Computed values

r²SCAN+rVV10 gives MgGeSn4O6 (P4mm) (at 4.5 GPa) a theoretical minimum vertical band gap of 1.384 eV. HSE03 gives GeSi2O6 (C2) (+0.8% uniaxial strain along [100]) a theoretical minimum vertical band gap of 6.546 eV. DFT-HSE06 gives Sr2TiSnO6 (Fm-3m) a theoretical minimum vertical band gap of 4.688 eV. mBJ gives Ca6HfO8 (Fm-3m) a theoretical minimum vertical band gap of 5.806 eV. DFT-PBE predicts that GaAlAsSb (R3m) has a theoretical minimum vertical band gap of 0.269 eV. DFT (LDA) predicts that HfZrTi2O8 (I-4) has a theoretical minimum vertical band gap of 3.286 eV. DFT (LDA) predicts that Zn2ScAl3O8 (Cm) has a theoretical minimum vertical band gap of 2.494 eV. DFT-HSE06 predicts that R-phase BFO has a theoretical minimum vertical band gap of 3.378 eV and a largest local magnetic moment (spin contribution) of 4.111 μ_B. When it is measured, the ordered moment is 3.7 μB (perovskite, for Fe, neutron diffraction). HSE06@PBE gives AsNbO4 (Pna21) (+0.8% uniaxial strain along [001]) a theoretical minimum vertical band gap of 4.550 eV. HSE06@PBE gives lanthanum(III) oxide (P-3m1) (+2.4% biaxial strain in the (10-10) plane) a theoretical minimum vertical band gap of 5.786 eV. Experiment gives La2O3 (C-form, Ia-3) an optical gap of 5.6 eV (film, onset of strong absorption, UV absorption edge). HSE06@PBE gives SnGeSi2O8 (Cmm2) a theoretical minimum vertical band gap of 4.359 eV. B3LYP gives t-zirconium oxide a theoretical minimum vertical band gap of 6.177 eV. Experiment gives ZrO2 (tetragonal, P42/nmc) a smallest direct gap of 5.87 eV (film, nanostructure, 5 nm layers in Al2O3 nanolaminate, Al2O3 absorption subtracted, optical transmission and reflection). GW (G0W0 from PBE) predicts that hydrogen (I4/mmm) has a theoretical minimum vertical band gap of 15.66 eV. In the lab, H2 (P63/mmc) shows a band gap of 14.5 eV (vacuum-ultraviolet absorption). GW (G0W0 from PBE) gives cubic hafnium dioxide (Fm-3m) (at 3 GPa) a theoretical minimum vertical band gap of 5.119 eV. When HfO2 (phase not stated) at ambient pressure is measured, the smallest direct gap is 5.9 eV. LAK predicts that stannite CZGSe (I-42m) (+3% biaxial strain in the (001) plane) has a theoretical minimum vertical band gap of 0.211 eV. Measurements on unstrained Cu2ZnGeSe4 (I-4) find a band gap of 1.38 eV (powder, diffuse reflectance). PBEsol+D3(BJ) gives CdZnSSe (P3m1) (+1.5% biaxial strain in the (0001) plane) a theoretical minimum vertical band gap of 0.717 eV. As measured, Cd0.5Zn0.5S0.5Se0.5 (wurtzite, P63mc) has a band gap of 2.43 eV (film, 300 K, optical transmission). DFT-PBE gives K2CdSe2O6 (R-3m) a theoretical minimum vertical band gap of 3.729 eV. DFT-r2SCAN predicts that KLaTi2O6 (Pmm2) (on the lattice of KLaHf2O6) has a theoretical minimum vertical band gap of 2.685 eV. DFT-HSE06 gives BaTi2O5 (C2) a theoretical minimum vertical band gap of 4.081 eV. PBEsol+D3(BJ) predicts that Al2AsPO8 (I-4) (+2.4% biaxial strain in the (001) plane) has a theoretical minimum vertical band gap of 4.654 eV. DFT-PBE predicts that ScAl3N4 (P3m1) has a theoretical minimum vertical band gap of 3.071 eV. HSE06@PBE gives cubic Rb2SiF6 (Fm-3m) a theoretical minimum vertical band gap of 9.154 eV. DFT-PBEsol predicts that HgZn7Te8 (Pm) (-1.5% biaxial strain in the (010) plane) has a theoretical minimum vertical band gap of 0.893 eV. DFT (LDA) gives SnGe3S4 (Pm) a theoretical minimum vertical band gap of 1.101 eV. As measured, Ge0.75Sn0.25S (Pnma) has a smallest direct gap of 1.43 eV (nanostructure, diffuse reflectance). HSE06@PBE predicts that LiNbWO6 (R3) has a theoretical minimum vertical band gap of 4.576 eV. PBE0@PBE predicts that rhombohedral tungsten disulphide has a theoretical minimum vertical band gap of 3.090 eV. Experiment gives it a smallest direct gap of 2.06 eV (3R, 77 K, A exciton transition energy, exciton binding not added). PBE+D3 gives hexagonal trilithium phosphide (+1% biaxial strain in the (0001) plane) a theoretical minimum vertical band gap of 2.124 eV. DFT-PBE gives Ba2LaNbO6 (C2/m) (-1.2% biaxial strain in the (001) plane) a theoretical minimum vertical band gap of 3.149 eV. optB86b-vdW gives AlBAs2 (Pmm2) a theoretical minimum vertical band gap of 0.767 eV. r²SCAN+rVV10 predicts that an atomically thin sheet of zinc dichloride (on the lattice of NiCl2) has a theoretical minimum vertical band gap of 5.504 eV. GW (G0W0 from PBE) gives ZrPtGe (F-43m) a theoretical minimum vertical band gap of 2.175 eV. DFT-PBEsol gives an atomically thin sheet of elemental phosphorus a theoretical minimum vertical band gap of 0.716 eV.